Calculated properties

Crystal & Symmetry & System & Theory & Remark & Result & experiment \\
\hline
SrMnWO6 & P312 & - & SCAN+rVV10 & - & average volume per atom 13.2 A^3/atom & - \\
Hf2ZrSn2Se10 & P-3m1 & - & r²SCANh & - & calculated minimum direct energy gap 1.879 eV & - \\
ferberite (FeWO4) & P2/c & +0.75% biaxial strain in the (001) plane & MVS & - & DOS near EF (about ±0.4 eV) 0.456 states/eV per atom; spin polarisation in the vicinity of the Fermi level -99.69 %; maximum spin magnetic moment on a single atom 3.772 μB & unstrained FeWO4 (P2/c): ordered moment = 4.75 μB (for Fe, 30 K, neutron powder diffraction) \\
Ba2NiO2F2 & I4/mmm & - & r²SCAN+SOC & - & net spin moment 0.17 μ_B/atom & - \\
Fe2Pd3Ni3 & Pmmm & - & HISS & doubtful: it relaxed to a cell whose proportions differ from the given one's by over 8% & average volume per atom 13.7 A^3/atom & - \\
La2Hf2O5Se2 & I4/mmm & - & DFT (r2SCAN) & - & cell parameter a 4.051 Å; c-axis length 24.73 Å; theoretical density 7.142 g/cm3; nearest-neighbor distance averaged over all atoms 2.307 Å; minimum first-shell distance around Hf 1.925 Å; maximum first-shell bond length around hafnium 2.085 Å & - \\
cubic KNbO3 & - & 4 GPa & DD-r²SCANH & - & calculated VBM–CBM gap 3.36 eV & - \\
CI3F & Pnma & - & r²SCAN+D3(BJ)+SOC & doubtful & conduction-band effective mass 1.96 m0 & - \\
CrNi3 & Pmmm & (001) biaxial strain, ε = +1.5% & DFT (LDA) & - & net spin moment 0.00 μ_B/atom & - \\
Sr3Mg2As4 & C2/m & - & DFT (r2SCAN) & - & average volume per atom 26.6 A^3/atom & - \\
CrAu2 & I4/mmm & [001] axis strained by +2.4%, remaining dimensions unchanged & LDA (VWN) & - & net spin moment 0.00 μ_B/atom & - \\
AgInBi & R3m & - & PET-OMAD-S (machine-learned potential) & without LO-TO splitting & highest-frequency Γ mode without LO–TO splitting 133 cm^-1 & - \\